Calculated properties

Task: estimate the DFT-PBEsol result for FePt in Pmma, no. 51.
Answer: volume 13.3 A^3/atom
When FePt (P4/mmm) is measured, the volume is 13.80 Å³/atom (diffraction).

Q: What does OFR2 give for BaP in P-6m2?
A: The volume is 32.6 A^3/atom.

Task: estimate the DFT-PBEsol result for V2Pd8NiRu in C2/m, no. 12 (+1.6% uniaxial strain along [010]).
Answer: volume 13.8 A^3/atom

Task: estimate the SevenNet-0 (machine-learned potential) result for Y3Ag2In in P4/mmm, no. 123.
Answer: volume 25.2 A^3/atom

Q: What does GFN1-xTB (tight binding) give for WMoS4 in P-6m2, no. 187 (-2% uniaxial strain along [11-20]) (remark: doubtful: it relaxed to a cell whose proportions differ from the given one's by over 8%)?
A: The volume is 17.1 A^3/atom.

Q: What does DFT-PBEsol give for 4H-Cu in P63/mmc?
A: The volume is 11.3 A^3/atom.
As measured, Cu (Fm-3m) has a volume of 11.50 Å³/atom (diffraction).

Task: estimate the r2SCAN+D3(BJ) result for TiPtS2Se2 in P3m1, no. 156 (-1% uniaxial strain along [1-100]).
Answer: volume 20.5 A^3/atom

Q: What does WC give for PbZnTe2 in P-4m2, no. 115?
A: The volume is 36.8 A^3/atom.

Task: estimate the HSE03 result for Mo2IrSi3 in P4/mmm, no. 123.
Answer: volume 13.4 A^3/atom

Q: What does PET-OMAD-S+D3(BJ) (machine-learned potential) give for MgTe in C2/m, no. 12?
A: The volume is 29.9 A^3/atom.
As measured, MgTe (P63mc) has a volume of 32.42 Å³/atom (diffraction).

Q: What does MACE-MPA-0 (machine-learned potential) give for SrPd3Au2 in Cmmm, no. 65?
A: The volume is 20.3 A^3/atom.

Q: What does GFN1-xTB (tight binding) give for ZrPt2SSe5 in P3m1, no. 156 (+0.75% uniaxial strain along [0001]) (remark: doubtful: it relaxed to a cell whose proportions differ from the given one's by over 8%)?
A: The volume is 19.8 A^3/atom.

Q: What does PET-OMAD-S (machine-learned potential) give for ScNi5 in F-43m (-0.8% biaxial strain in the (111) plane)?
A: The volume is 11.8 A^3/atom.
Measurements on unstrained ScNi5 (P6/mmm) find a volume of 12.34 Å³/atom (diffraction).

Task: estimate the hybrid DFT (HSE06) result for ZrNb2Pd3Zn6 in Imm2, no. 44.
Answer: volume 15.5 A^3/atom

Task: estimate the DFT (r2SCAN) result for Mg5CdPt4Au2 in I4/mmm, no. 139.
Answer: volume 16.4 A^3/atom

Q: What does mBEEF give for CaAgCuSi2 in F222?
A: The volume is 17.6 A^3/atom.

Q: What does DFT (r2SCAN) give for NaLuO2 in P63/mmc, no. 194 (at 4 GPa)?
A: The volume is 12.7 A^3/atom.

Q: What does PET-OMat-S (machine-learned potential) give for CaCdZn2Se4 in Pmm2, no. 25?
A: The volume is 27.9 A^3/atom.

Q: What does hybrid DFT (HSE06) give for Ca2CdTeO6 in Fm-3m, no. 225?
A: The volume is 13.5 A^3/atom.

Q: What does PET-OMat-S (machine-learned potential) give for Mn2W in C2/m, no. 12?
A: The volume is 13.0 A^3/atom.

Q: What does DFT (r2SCAN) give for Zr2Zn in I4/mmm, no. 139?
A: The volume is 20.4 A^3/atom.

Q: What does mBEEF give for Zn4S3Se in I4/mmm, no. 139?
A: The volume is 17.1 A^3/atom.

Task: estimate the GFN1-xTB (tight binding) result for Ga2Al5As5Sb2 in R3m.
Answer: volume 23.6 A^3/atom

Q: What does r2SCAN+rVV10 give for GaS in P63/mmc, no. 194?
A: The volume is 17.8 A^3/atom.

Task: estimate the LDA+U result for Zn4S3Te in R3m, no. 160.
Answer: volume 19.8 A^3/atom

Task: estimate the SOGGA result for YInSe2 in R-3m, no. 166.
Answer: volume 26.7 A^3/atom

Task: estimate the PET-MAD-S 1.6+D3(BJ) (machine-learned potential) result for Be2Zn3Se4Te in Imm2, no. 44.
Answer: volume 21.1 A^3/atom

Task: estimate the Stillinger-Weber (force field) result for Cd4SSeTe2 in P-42m, no. 111.
Answer: volume 29.9 A^3/atom

Q: What does SevenNet-0+D3(BJ) (machine-learned potential) give for SeIBr in P1 (remark: doubtful: it relaxed to a cell whose proportions differ from the given one's by over 8%)?
A: The volume is 34.0 A^3/atom.

Task: estimate the vdW-DF3-opt2 result for NaBO2 in Cmc21, no. 36 (-3% uniaxial strain along [010]).
Answer: volume 13.1 A^3/atom
As measured, unstrained NaBO2 (R-3c) has a volume of 11.08 Å³/atom (diffraction).

Q: What does SCAN+rVV10 give for C3BrN in P21/m, no. 11 (at 2 GPa)?
A: The volume is 15.9 A^3/atom.

Task: estimate the DFT-PBEsol result for Ta2Se3 in P21/m, no. 11 (+2.4% biaxial strain in the (100) plane).
Answer: volume 20.0 A^3/atom